First-principles data

[r²SCAN] Sr2ZnSi3 in Fmmm: net magnetic moment = 0.0 μB per atom
[r2SCAN+rVV10] monoclinic CaBi2O4 in C2/m, #12: calculated band gap = 3.0 eV
[r²SCAN] cubic ScTi3C4 in Pm-3m, #221: formation energy = -0.8 eV per atom
[r²SCAN] tetragonal Zn2HfO4 in P4122, #91: hole self-trapping energy = 0.524 eV, depth of the self-trapped hole's level = 1.37 eV
[r2SCAN+U+rVV10] α-Cu3V2O8 in P-1: volume = 12 Å³ per atom [measured: volume = 11.98 Å³/atom (diffraction)]
[r2SCAN+rVV10] La3YO in Pm-3m: shear modulus = 30 GPa, Young's modulus = 76 GPa
[r²SCAN] orthorhombic PbBi2S4 in Pnma, #62: shear modulus = 19 GPa, Young's modulus = 49 GPa
[r²SCAN] tetragonal Ta3Ni2 in I4/mmm, #139: net magnetic moment = 0.0 μB per atom
[r²SCAN] stannite-type CuZn2InSe4: net magnetic moment = 0.0 μB per atom
[r²SCAN] cubic Sc4As3 in I-43d, #220: largest atomic moment = 0.38 μB, magnetisation = 0.22 T, size of the spin polarisation at Fermi level = 28 %, lead of parallel spins over the best other order = 10 meV per magnetic atom
[r²SCAN] orthorhombic TmCuGa in Pnma, #62: mean energy of a set of vacancies = 1.89 eV
[r2SCAN+rVV10] BaIn4Se7 in Pmn21 (remark: with most of the surface rearranged): elongation of the equilibrium shape = 1.04